Calculated properties

Formula  Space group  Case  Functional  Remark  Result  experiment
GaTe (gallium telluride)  -  2D sheet, under an in-plane biaxial strain of -1%  LDA  -  valence band maximum below the vacuum level 5.48 eV  -
monoclinic CdSn5S6  Pm, no. 6  -  r2SCAN  -  hole conductivity effective mass (directional harmonic mean) 0.337 m0  -
Hf3Si3N8  C2  -  PBEsol  doubtful  hole conductivity effective mass (directional harmonic mean) 1.330 m0  -
monoclinic BaNaSi4  P2/m, no. 10  -  WC  -  electronic density of states near the Fermi level (within about 0.2 eV) 0.350 states/eV per atom  -
trigonal PtSiCSn  P3m1, no. 156  -  SevenNet-l3i5 (machine-learned potential)  doubtful: it includes the strain energy of another functional's geometry  enthalpy of formation 0.13 eV atom⁻¹  -
rhombohedral AgSbS2 (silver antimony sulfide)  R3m, no. 160  -  HSE06  -  calculated electronic band gap 1.57 eV  AgSbS2 (miargyrite, monoclinic, Cc): band gap 1.72 eV (powder, diffuse reflectance spectroscopy)
rhombohedral Cs2LiInCl6  R-3m, no. 166  ε_biax = -0.8% in the (0001) plane  r2SCAN  -  lattice strain Δd/d0 of the (0001) planes 0.356 %  -
monoclinic HfZrNb2Se8  P2/m, no. 10  -  BLYP  -  electronic density of states near the Fermi level (within about 0.4 eV) 0.763 states/eV per atom  -
monoclinic GeTi3O8  C2/m, no. 12  -  PET-MAD-S 1.6+D3(BJ) (machine-learned potential)  -  volume per atom 10.1 Å³ per atom  -
In2SeS  P-3m1  +0.5% biaxial strain in the (0001) plane  PBE+D3(BJ)  -  lattice strain Δd/d0 of the (0001) planes -0.347 %  -
cubic calcium ruthenium trioxide  Pm-3m, no. 221  pressurized to 2.5 GPa  SevenNet-l3i5 (machine-learned potential)  -  volume per atom 12.0 Å³ per atom  CaRuO3 (Pnma) at ambient pressure: volume 11.29 Å³/atom (diffraction)
A15 triniobium tin  Pm-3n, no. 223  -  PBE  -  electronic density of states near the Fermi level (within about 0.2 eV) 1.479 states/eV per atom  -
orthorhombic Nb2O5 (niobium(V) oxide)  Pmmn, no. 59  uniaxial [001] strain of +1%  PBEsol  -  calculated minimum direct energy gap 3.013 eV  unstrained Nb2O5 (orthorhombic, Pbam): band gap 3.5 eV
rhombohedral Mg2Cd2HgSe5  R3m, no. 160  -  PET-MAD-S 1.6 (machine-learned potential)  -  lowest zone-center optical phonon frequency (negative if imaginary) 21.51 1/cm  -
monoclinic SnGe2Se3  C2/m, no. 12  -  PBE  -  D_calc 5.678 g/cm³; mean NN distance 2.834 angstrom; unit-cell edge length a 21.28 angstrom; b-axis lattice constant 4.094 angstrom; unit-cell edge length c 7.132 angstrom; conventional unit-cell parameter β 109.4 degrees  -
hexagonal Ge3Hf3N8  P-6, no. 174  -  r2SCAN  -  D_calc 7.042 g/cm³; mean NN distance 1.902 angstrom; unit-cell edge length a 8.511 angstrom; unit-cell edge length c 3.253 angstrom; average nearest-neighbor distance at the 4-coordinate Hf site 2.021 angstrom  -